Crystal & Symmetry & Case & measured & Functional & Remark & Result \\
\hline
Pd3NiSi4 & Pm & - & - & MS0 & - & density of electronic states g(E) within roughly 0.4 eV on either side of the Fermi level 0.281 states/eV per atom \\
In4Al2N5As & Cm & - & - & r²SCAN+rVV10 & - & density of electronic states g(E) within roughly 0.4 eV on either side of the Fermi level 0.066 states/eV per atom \\
tetragonal MgRh2Ni & #119 & - & - & OFR2 & - & density of electronic states g(E) within roughly 0.4 eV on either side of the Fermi level 1.054 states/eV per atom \\
hexagonal TaW2MoP4 (11-20) & #187 & 4.8 Å slab & - & r2SCAN & - & mean nearest-neighbor separation 2.423 Å; slab thickness between the outermost nuclei 3.730 Å; min. internuclear distance 2.333 Å \\
Rb4KF5 & Immm & neutral F vacancy (site 1 of 3), 30-atom cell & - & r2SCAN & - & net spin magnetic moment per cell 1 μ_B; maximum spin magnetic moment on a single atom 0.022 μ_B \\
monoclinic ordered Ag2CdSn0.5Ge0.5S4 & #6 & - & - & PET-OMAD-S (machine-learned potential) & - & atomic volume 23.0 Å3/atom \\
tetragonal HfVGe (001) & #129 & 21.6 Å slab & - & WC & - & work function Φ 2.98 eV \\
orthorhombic KAgCO3 & #73 & gallium at the carbon position, substitution level 1/4 & - & HSE06 & doubtful: the run may have ended in a false, metastable or unconverged electronic or spin state & calculated widest band gap in the vicinity of the Fermi level 3.443 eV; calculated ε(lowest unoccupied) − ε(highest occupied) 0.000 eV \\
hexagonal Y6NiSn2 & #189 & germanium at the tin position, substitution level 1/6 & - & vdW-DF2 & doubtful: it includes the strain energy of another functional's geometry & ΔE_sub -0.17 eV \\
ScPtNiGa & P-6m2 & (11-20) surface, 6.2 Å film & - & HSE06 & - & calculated band gap 0.00 eV \\
La3YO6 & R-3 & P substituting for O (site 1 of 2), 1 in 24 & - & PBEsol & - & net spin magnetic moment per cell 1 μ_B; maximum spin magnetic moment on a single atom 0.471 μ_B \\
MgPdGa & Pnma & (010) surface, 6.3 Å film & - & GAM & doubtful & density of electronic states g(E) within roughly 0.2 eV on either side of the Fermi level 0.437 states/eV per atom \\
Lu2Si2O7 & C2/m & Rh substituting for Si, 1 in 6 & undoped Lu2Si2O7 (C2/m): optical gap 7.15 eV (10 K, exciton peak in synchrotron VUV luminescence excitation) & r2SCAN & - & calculated widest band gap in the vicinity of the Fermi level 1.206 eV; calculated ε(lowest unoccupied) − ε(highest occupied) 1.206 eV \\
Sc3Ga4Ge2 & P-62m & - & - & N12 & doubtful: it includes the strain energy of another functional's geometry & formation enthalpy -0.63 eV per atom \\
orthorhombic Pt3AgCu8 & #47 & gold at the copper position (site 4 of 5), substitution level 1/32 & - & PBEsol & - & density of electronic states g(E) within roughly 0.4 eV on either side of the Fermi level 0.464 states/eV per atom \\
AgCuIn2Se2Te2 & C2 & neutral Te vacancy, 32-atom cell, from the pure elements & - & PBEsol & - & ΔEf 1.84 eV \\
Hf4SnSe8Te2 & P3m1 & Sb substituting for Te (site 1 of 2), 1 in 6 & - & r2SCAN & - & density of electronic states g(E) within roughly 0.4 eV on either side of the Fermi level 0.133 states/eV per atom \\
tetragonal BaAu3Si & #107 & neutral native barium interstitial, 25-atom supercell, referenced to the pure elements & - & vdW-DF-C09 & doubtful: it includes the strain energy of another functional's geometry & ΔEf 1.79 eV \\
SnPb2Cd2S5 & Cm & - & - & MS-PBEl & - & electron band mass 0.30 m_e \\
tetragonal BaSr2Sc2O6 & #139 & bismuth at the strontium position, substitution level 1/6 & - & HSE06 & - & calculated ε(lowest unoccupied) − ε(highest occupied) 0.000 eV \\
rhombohedral Sc5C & #166 & oxygen at the carbon position, substitution level 1/4 & - & HSE06 & - & ΔE_sub -4.68 eV \\
LaYS3 & P21/m & - & - & HSE06 & - & min. internuclear distance 2.625 Å \\
YPd3Au4 & I4/mmm & - & - & HSE12 & - & calculated band gap 0.00 eV \\
orthorhombic ordered In0.2Al0.8P0.8Sb0.2 & #44 & - & - & v2-sregTM & - & direction-averaged hole mass mh (harmonic mean) 0.345 m_e \\
tetragonal Ga2SiTe & #122 & - & - & HSEsol & - & calculated band gap 1.36 eV \\
Cd8S3Se3Te2 & Pm & neutral Se-on-S antisite (site 1 of 2), 32-atom cell, from the pure elements & - & PBEsol & - & ΔEf 0.14 eV \\
rhombohedral RbRuCl6 & #166 & oxygen at the chlorine position, substitution level 1/24 & - & r²SCAN+D3(BJ)-ATM & - & ΔE_sub 1.02 eV \\
Ti3MoN2 & C2/m & - & - & r2SCAN & - & atomic volume 12.3 Å3/atom \\
Ba2SrFe2SnO9 & P-3m1 & - & - & r2SCAN & - & bulk modulus K 160 GPa \\
GaAl3As3Sb & P3m1 & - & - & PBEsol & doubtful: the gap is so narrow that the bands may be crossed or inverted & calculated Eg^dir 0.118 eV \\
monoclinic Ca2MgNi2 & #12 & copper at the magnesium position, substitution level 1/7 & - & r2SCAN & - & density of electronic states g(E) within roughly 0.4 eV on either side of the Fermi level 0.497 states/eV per atom \\
RuIrCu & - & (101)-oriented film, ~10 Å thick, outermost Cu replaced by Ni & - & r2SCAN & - & work function Φ 4.74 eV \\